Calculated properties

* NbCuGa (space group I4/mmm, No. 139): r²SCAN N(E$_F$) 0.41 per eV per atom
* Ca$_3$LaGa$_2$ (space group Pmc2$_1$, No. 26): r²SCAN N(E$_F$) 0.85 per eV per atom
* BaRb2Se4U (space group P2/m, no. 10): r²SCAN+rVV10 electron occupation of the 4p subshell per rubidium atom 6.0, mean energy of the filled rubidium 4p states measured from the valence band edge -11.34 eV, electron occupation of the 5p subshell per barium atom 6.0, mean energy of the filled barium 5p states measured from the valence band edge -12.77 eV, electron occupation of the 6d subshell per uranium atom 2.3, electron occupation of the 5f subshell per uranium atom 2.9
* ordered Mg$_{0.5}$Cd$_{0.5}$SnP$_2$ (space group I$\bar{4}$, No. 82): r²SCAN+rVV10 electron occupation of the 4d subshell per cadmium atom 10, mean energy of the filled cadmium 4d states measured from the valence band edge -8.09 eV, electron occupation of the 5s subshell per tin atom 1.2, mean energy of the filled tin 5s states measured from the valence band edge -8.16 eV, electron occupation of the 5p subshell per tin atom 2.2, electron occupation of the 3p subshell per phosphorus atom 4.2
* MgPt$_4$ (space group Imma, No. 74): r²SCAN ΔE$_f$ -0.45 eV/atom
* MnPt4CuGa2 (space group P4/mmm): r²SCAN relative change in magnetic moment per unit volumetric strain, (dM/M)/(dV/V) 0.40, bulk modulus (K) 197 GPa
* Ba$_2$Sr$_3$In$_2$ (space group C2/m, No. 12): r²SCAN (remark: metallic, and in good metals electrons carry most of the heat) B/G ratio 2.19, P-wave velocity V$_P$ 2.49 km/s, S-wave velocity V$_S$ 1.33 km/s, average elastic wave velocity v$_m$ 1.48 km/s, Debye temperature (Θ$_D$) 125 K, amorphous limit of the lattice thermal conductivity 0.23 W/(m·K)
* LaFe$_2$C$_3$ (space group Cmcm, No. 63): r²SCAN ΔE$_f$ -0.02 eV/atom
* Mg$_4$As$_3$ (space group I$\bar{4}$3d, No. 220): r²SCAN bare Drude plasma energy 2.66 eV, position of the lowest plasmon resonance 16.18 eV, absorptance averaged over the solar spectrum in the opaque limit 61 %, light transmittance τ$_v$ of a 10 nm layer 60 %, interband ε$_2$ averaged over 800–2500 nm 15
* Y$_4$PtZn$_2$Al (space group R$\bar{3}$m, No. 166): r²SCAN resistivity–mean free path product along the worst axis 21.2 ×10⁻¹⁶ Ω m²
* C$_{10}$H$_7$Br$_2$NO$_3$S (space group P$\bar{1}$, No. 2): r²SCAN+rVV10 volume per atom 12.2 Å3/atom; vs observed: volume 13.14 Å³/atom (293 K, diffraction)
* Y$_2$Ni$_3$ (space group Immm, No. 71): r²SCAN 4d-projected local density of states at the Fermi level per eV per yttrium atom 0.87, 3d-projected local density of states at the Fermi level per eV per nickel atom 0.77
* Cs$_6$Dy$_{21}$S$_{34}$Cl (space group C2/m, No. 12): r²SCAN+rVV10 effective mass of holes in the b direction 1.5 m₀, m$_h$* (⊥ ab plane) 2.6 m₀, hole effective mass along a 32 m₀
* CsKSiTe$_2$Se (space group C2/m, No. 12): r²SCAN+rVV10 NN Si–Se separation 2.21 Å, NN Si–Te separation 2.46 Å, NN K–Se separation 3.27 Å, NN Cs–Se separation 3.59 Å
* Ti3GeO7 (space group P21/m): GW (G0W0 from r²SCAN) computed VBM–CBM gap 3.38 eV
* Zr$_2$Rh (space group Cmcm, No. 63): r²SCAN σ$_{abs}$/V for a small spherical nanoparticle in water at λ = 400–700 nm 15 μm²/μm³, σ$_{abs}$/V for a small spherical nanoparticle in water at λ = 700–1350 nm 3.5 μm²/μm³
* Cr(PO$_4$)F (space group P$\bar{1}$, No. 2): r²SCAN+U effective DOS N$_v$ (T = 300 K) 3.2e+20 cm⁻³, energy separation to the next valence band of the same spin 0.05 eV, energy distance to the opposite-spin VBM 0.48 eV
* BaAu6Ga (space group R-3m): r²SCAN reflectivity for light of wavelength 450 nm 55 %, reflectivity for light of wavelength 550 nm 60 %, reflectivity for light of wavelength 633 nm 63 %, reflectivity for light of wavelength 650 nm 63 %
* SrGeN$_2$ (space group P2$_1$/c, No. 14): r²SCAN effective mass of electrons 0.33 m₀
* ScAuGa$_2$ (space group P4/mmm, No. 123): r²SCAN bare Drude plasma energy 6.53 eV, lowest bare plasma energy over all polarisations 6.09 eV, position of the lowest plasmon resonance 14.02 eV, Q$_{LSP}$ (−ε′/ε″) at 633 nm 0.15, absorptance averaged over the solar spectrum in the opaque limit 35 %, light transmittance τ$_v$ of a 10 nm layer 19 %
* Au$_2$P$_2$Se$_6$ (space group C2/m, No. 12): r²SCAN+rVV10 resistivity–mean free path product along the worst axis 210 ×10⁻¹⁶ Ω m²
* Sr$_3$WO$_5$Cl$_2$ (space group Cmcm, No. 63): r²SCAN shifted to the HSE06 gap absorption threshold for vertical transitions at α = 1 μm⁻¹ 5.60 eV, computed absorption threshold measured from the band-gap energy 0.47 eV, absorption threshold for vertical transitions at α = 10 μm⁻¹ 5.70 eV, α$_{direct}$ at λ = 589 nm 0.00 per μm, theoretical maximum power conversion efficiency of a 0.5 μm thick solar cell from direct absorption 0.0 %
* BaPt$_4$In$_4$ (space group P4$_2$/nmc, No. 137): r²SCAN electron occupation of the 5p subshell per indium atom 2.0, occupied In 5p band center relative to the Fermi level -3.48 eV
* MnTcBr$_6$ (space group P$\bar{3}$1m, No. 162): r²SCAN+U+rVV10 net spin moment 0.00 μB per atom